DFT results

1. Ca2Pt2Zn in Immm: DFT-PBEsol ΔEf -0.84 eV per atom
2. rhombohedral double perovskite Ba2BiTaO6, 4 GPa: G0W0+BSE median photon energy of the optical transitions 6.377 eV
3. Cd3SeTe2 in No. 164: vdW-DF3-opt2 DOS near EF (about ±0.2 eV) 0.420 states/eV per atom
4. TiTaAl6 in No. 12: revTPSS DOS near EF (about ±0.2 eV) 0.316 states/eV per atom
5. MgScPdNi in F-43m: PET-OMat-S (machine-learned potential) volume per atom 16.1 Å3/atom
6. In4N3P in No. 8, biaxially strained by +1.6% in the (001) plane: PBEsol+D3 theoretical energy band gap 0.00 eV
7. La3Al4Ge2 in No. 12: DFT-r2SCAN ΔEf -0.71 eV per atom
8. Ca2Ir3Si in No. 166: MACE-MPA-0 (machine-learned potential) c44 42.62 GPa, Poisson's ratio (Voigt–Reuss–Hill average) 0.338, polycrystalline longitudinal sound velocity 4.512 km s⁻¹, polycrystalline transverse sound velocity 2.234 km s⁻¹, ΘD (elastic) 287.2 K
9. Ag7Zr6F31 in No. 148, ε_[11-20] = -1%, uniaxial: DFT-HSE06 volume per atom 12.8 Å3/atom [experiment: unstrained Ag7Zr6F31 (R-3): volume = 12.61 Å³/atom (diffraction)]
10. Hf2MoCd in No. 123, lattice parameters set to Hf2MoIn values: OFR2 DOS near EF (about ±0.2 eV) 0.761 states/eV per atom, mean magnitude of the group velocity on the Fermi surface 3.718 10⁵ m/s
11. AuCu5Sn2 in No. 25: DFT-HSE06 (remark: doubtful: it includes the strain energy of another functional's geometry) ΔEf -0.06 eV per atom
12. TiCu2Al in No. 221: BEEF-vdW (remark: doubtful: it includes the strain energy of another functional's geometry) ΔEf -0.18 eV per atom
13. Cs2Al2Se3S in No. 6: MACE-MPA-0 (machine-learned potential) bulk modulus K 11 GPa
14. Hf4Mo3 in R-3m: DFT-r2SCAN DOS near EF (about ±0.2 eV) 1.148 states/eV per atom, polycrystalline shear modulus in the Voigt-Reuss-Hill approximation 32.63 GPa, Young's modulus (Voigt–Reuss–Hill average) 91.03 GPa, c11 206.7 GPa, c12 166.0 GPa, c13 109.4 GPa
15. MnCr2Co3 in No. 12: DFT-PBEsol bulk modulus K 295 GPa
16. Cu4ZnCdGe2S2Se6 in Cm: DFT-HSE06 theoretical energy band gap 1.08 eV
17. Nb9AsO25 in P4/n, +3% uniaxial strain along [110]: r2SCAN+rVV10 (remark: doubtful) me* 1.09 m_0
18. Kr in No. 225, 2 GPa: LDA+SOC theoretical lowest direct bandgap 6.588 eV [experiment: Kr (solid, Fm-3m) at ambient pressure: band gap = 11.7 eV (20 K, optical absorption)]
19. CsYS2 in No. 166: AK13 reciprocal of the direction-averaged inverse hole effective mass 1.036 m_0
20. NbV2Si in No. 40, biaxially strained by -0.5% in the (100) plane: r2SCAN+SOC volume per atom 14.0 Å3/atom
21. TiPdGe in No. 62, biaxially strained by -0.5% in the (100) plane: DFT-r2SCAN reflectance R at λ = 589 nm 54.94 %, n(589 nm) 3.302, extinction coefficient k at 589 nm 3.287, n(193 nm) 1.630, extinction coefficient k at 193 nm 1.967
22. AuPd4In in No. 65: DFT-r2SCAN ρ_calc 12.70 g/cc, mean NN distance 2.778 angstrom, lattice constant a 4.173 angstrom, lattice parameter b 11.13 angstrom, unit cell dimension c 4.153 angstrom, average nearest-neighbor distance at the 12-coordinate Pd site 2.838 angstrom
23. WSi3C4 in No. 160: SevenNet-l3i5 (machine-learned potential) bulk modulus K 221 GPa
24. AuHSe in P-1: BEEF-vdW DOS near EF (about ±0.2 eV) 0.514 states/eV per atom